Calculated properties

formula, symmetry, method, atomic volume [Å3/atom], experiment
Nb4SnC2, Cmcm, r2SCAN, 14.9, -
Zn2Si2SbAs3, C2, r2SCAN+rVV10, 22.6, -
Au2SbS2, C2/m, r2SCAN, 25.4, -
niobium ditelluride, P63mc, vdW-DF3-opt2, 26.1, NbTe2 (C2/m): volume 26.20 Å³/atom (diffraction)